First-principles data

Within PET-OMat-S (machine-learned potential), Sn₇Ge₄Pb (space group P3m1, No. 156) (remark: without LO-TO splitting) is found to have a maximum zone-center phonon frequency (no LO-TO splitting) of 209 1/cm.
Within PET-OMat-S (machine-learned potential), Ti₄Co₃ (space group R3̄, No. 148) is found to have a GH of 46.59 GPa, a VRH Young's modulus of 126.2 GPa, a C11 of 211.6 GPa, a C12 of 115.4 GPa, a C13 of 109.8 GPa and a C33 of 206.9 GPa.
Within HSE06 hybrid DFT, CaOsN3 (space group Cmcm) is found to have a N(E) within ~0.2 eV of EF of 0.298 states/eV per atom.
Within rev-vdW-DF2, PbBrCl (space group Cmmm) (remark: doubtful) is found to have a CBM effective mass of 0.33 m0.
La₃Cu₂Cd₄ (space group C2/m, No. 12) (lattice parameters set to La₃Cu₂Zn₄ values) was studied in r2SCAN meta-GGA, where its mean nearest-neighbor separation equals 2.742 Å and its average nearest-neighbor distance at the 3-coordinate Cd site equals 2.668 Å.
Within r2SCAN meta-GGA, HfPtNi2Al4 (space group R3m) (on the lattice of TiPtNi2Al4) is found to have a mean nearest-neighbor separation of 2.439 Å and an average nearest-neighbor distance at the 14-coordinate Hf site of 2.852 Å.
Within N12-SX, C₁₄H₁₀ (space group P2₁, No. 4) (under 3 GPa pressure) is found to have a computed smallest direct gap of 3.356 eV.
Within r2SCAN meta-GGA, In₂Ga₂N₃As (space group R3m, No. 160) is found to have a N(E) within ~0.2 eV of EF of 0.063 states/eV per atom.
Within r2SCAN meta-GGA, Ag₃Cu₂NiSn₂ (space group R3m, No. 160) (under 12 GPa pressure) is found to have a N(E) within ~0.2 eV of EF of 0.288 states/eV per atom.
Within BEEF-vdW, Sr₂HfIrO₆ (space group C2/m, No. 12) (remark: doubtful: it includes the strain energy of another functional's geometry) is found to have a formation enthalpy of -2.56 eV/atom.
Ta₅Fe (space group Cmmm, No. 65) (alternating spin-up and spin-down (001) planes) was studied in r2SCAN meta-GGA, where its N(E) within ~0.4 eV of EF equals 1.014 states/eV per atom, its max. atomic spin moment ms equals 1.445 μ_B and its E − EFM (reference started ferromagnetic) equals 80.75 meV per Fe atom.
Na₄HgP₂ (space group R3̄m, No. 166) was studied in DFT (PBEsol), where its computed electronic band gap equals 0.92 eV.
TaNbO₅ (space group Cm, No. 8) (+1.5% shear, axes [001] and [010]) was studied in DFT (PBEsol), where its energy relative to the unstrained structure equals 0.249 meV atom⁻¹ and its shearing stress equals 0.295 GPa.
Within AM05, hexagonal Ti₅Si₃ is found to have a volume per atom of 15.0 A^3/atom. Experimentally, it has a volume of 15.57 Å³/atom (diffraction).
Within HSE06+BSE, ZnHfO₃ (space group R3̄, No. 148) is found to have an index of refraction n at a wavelength of 589 nm accounting for electron-hole attraction of 2.160.
Ta₂CoAl₄ (space group Cm, No. 8) was studied in HSE06 hybrid DFT, where its N(E) within ~0.2 eV of EF equals 0.220 states/eV per atom, its electron spin polarization in an energy window around EF equals 13.68 % and its max. atomic spin moment ms equals 1.841 μ_B.